[vdW-DF-C09] monoclinic Al3B4N7 (Cm, No. 8), under an applied pressure of 2 GPa: harmonic mean of the directional hole effective masses = 1.219 mₑ
[DFT-PBE] rhombohedral PbSiGe2 (R3m, No. 160): V/N = 27.5 Å³ per atom
[DFT-PBE] hexagonal PbFCl (P63/mmc, No. 194), ε_[0001] = +0.5%, uniaxial: lowest Γ-point phonon frequency excluding acoustic modes (imaginary reported as negative) = 18.87 cm^-1, average ε∞ = 4.523, isotropically averaged refractive index n(λ → ∞) = 2.127, ne − no = 0.002; vs experiment: unstrained PbFCl (matlockite, P4/nmm): refractive index 2.1 (at 589 nm)
[PET-MAD-S 1.6 (machine-learned potential)] rock-salt SrSe (Fm-3m): formation energy from the elements = -2.40 eV atom⁻¹; vs experiment: formation enthalpy -387 kJ/mol, or -2.01 eV/atom (cubic)
[SevenNet-0 (machine-learned potential)] tetragonal C3Si (P-4m2, No. 115) (remark: doubtful: it relaxed to a cell whose proportions differ from the given one's by over 8%): formation energy from the elements = 0.43 eV atom⁻¹
[DFT (LDA)] CoNiBr4, sheet: maximum local spin moment = 2.263 μ_B
[DFT (LDA)] Mo2SSe3 (P-3m1): computed minimum direct band gap = 0.905 eV
[DFT-r2SCAN] hexagonal molybdenum dinitride (P63/mmc, No. 194): V/N = 9.5 Å³ per atom
[MACE-MPA-0 (machine-learned potential)] AgCuAl (Imm2) (remark: doubtful; without LO-TO splitting): highest optical phonon frequency at Γ = 230 cm^-1
[WC] GeInSbTe4, sheet, using the GeBiSbTe4 cell parameters (remark: doubtful): E_vac − E_CBM = 5.12 eV
[DFT-PBE] rhombohedral Ni3LuSi7 (R-3c, No. 167): V/N = 13.8 Å³ per atom
[DFT (LDA)] orthorhombic magnesium metasilicate (Pbcn, No. 60): computed bandgap = 4.77 eV; vs experiment: MgSiO3 (enstatite, Pbca): band gap 8.8 eV (300 K, normal-incidence specular reflectance)
[DFT-PBEsol] Sr2Pd2In (C2/c), +1.5% biaxial strain in the (100) plane: V/N = 25.3 Å³ per atom; vs experiment: unstrained Sr2Pd2In (C2/c): volume 25.54 Å³/atom (diffraction)
[rVV10] GeAs2S2Te2 (R3m): density = 5.178 g cm⁻³, average nearest-neighbour interatomic distance = 2.730 angstrom, lattice parameter a = 3.980 angstrom, c-axis lattice parameter = 38.00 angstrom, ⟨dNN⟩ (As site, 6-fold coordination) = 2.899 angstrom
[DFT-PBEsol] tetragonal SbGa2AlN4 (P-42m, No. 111): formation energy from the elements = -0.25 eV atom⁻¹
[DFT (LDA)] bcc Fe (Im-3m), +4.5% biaxial strain in the (111) plane, other dimensions held: magnetization M = 2.36 μ_B/atom; vs experiment: unstrained Fe (α, bcc, Im-3m): saturation moment per atom 2.21 μB
[EAM (force field)] Au5Ag (P2/m), +1.2% biaxial strain in the (001) plane: strain energy Es = 2.781 meV atom⁻¹, mean in-plane stress (negative in compression) = 2.121 GPa
[DFT-PBE] orthorhombic PtHfSi2 (Pmn21, No. 31), (100) biaxial strain, ε = +3%: V/N = 16.2 Å³ per atom
[DFT-PBEsol] Ta2AsP (Imm2), +1.6% biaxial strain in the (100) plane, other dimensions held: computed bandgap = 0.00 eV
[DFT-PBE] ZnCaCl4, sheet, biaxially strained in plane by +1.5%: ionisation energy = 7.88 eV
[DFT-PBEsol] hexagonal NbTa2N3 (P-6, No. 174), (10-10) biaxial strain, ε = +1%: V/N = 11.4 Å³ per atom
[SCAN] orthorhombic NiPtFeMn (Pmmm, No. 47), +6.75% shear deformation between [100] and [010]: electronic density of states near the Fermi level (within about 0.4 eV) = 0.623 states/eV per atom, maximum local spin moment = 3.646 μ_B
[DFT-r2SCAN] Pb4SSe2Te (Pm) (remark: doubtful: it includes the strain energy of another functional's geometry): formation energy from the elements = -0.60 eV atom⁻¹
[DFT-PBE] rhombohedral LiSbTi2S6 (R3, No. 146), ε_[0001] = +0.75%, uniaxial: lattice parameter a = 6.266 angstrom, c-axis lattice parameter = 17.97 angstrom, density = 3.398 g cm⁻³, average nearest-neighbour interatomic distance = 2.429 angstrom, shortest bond length from S to its first coordination sphere = 2.376 angstrom, maximum distance from S to its first-shell neighbors = 2.793 angstrom
[DFT-PBEsol] tetragonal zirconium oxysulfide (P-4m2, No. 115): CBM effective mass = 1.13 mₑ
[PET-MAD-S 1.6 (machine-learned potential)] trigonal ZnIr2Si2 (P-3m1, No. 164), (0001) biaxial strain, ε = +0.5%: V/N = 14.7 Å³ per atom
[SevenNet-0 (machine-learned potential)] monoclinic NiCrPd2O4 (P2/m, No. 10) (remark: without LO-TO splitting): highest optical phonon frequency at Γ = 555 cm^-1
[DFT-PBEsol] tetragonal Pt3Fe (P4/mmm, No. 123), ε_[001] = -0.8%, uniaxial: lattice parameter a = 3.878 angstrom, c-axis lattice parameter = 3.795 angstrom, density = 18.66 g cm⁻³, average nearest-neighbour interatomic distance = 2.713 angstrom, shortest bond length from Pt to its first coordination sphere = 2.713 angstrom, maximum distance from Pt to its first-shell neighbors = 2.742 angstrom; vs experiment: unstrained Pt3Fe (isoferroplatinum, Pm-3m): density 18.42 g/cm³ (calculated from X-ray cell)
[HSE06@PBE] AlAs (F-43m), on the lattice of AlP: computed minimum direct band gap = 3.619 eV; vs experiment: unstrained AlAs (F-43m): smallest direct gap 3.1 eV (300 K, at Gamma)
[SevenNet-l3i5 (machine-learned potential)] HfCoGa (P-62m), -4.5% biaxial strain in the (10-10) plane, other dimensions held: strain energy Es = 67.20 meV atom⁻¹, mean in-plane stress (negative in compression) = -17.17 GPa
[HSE06@PBE] trigonal CdPbSSe (P3m1, No. 156): computed bandgap = 1.13 eV
[DFT-PBEsol] TaAs2 (C2/m): V/N = 17.7 Å³ per atom